Simulation summary

## orthorhombic AlN (aluminium nitride) in Pmn2_1, #31
DFT (r2SCAN) results
remark: without LO-TO splitting
highest zone-center phonon: 880 cm⁻¹
observed: AlN (F-43m): highest zone-centre phonon = 646 cm⁻¹ (film, infrared spectroscopic ellipsometry)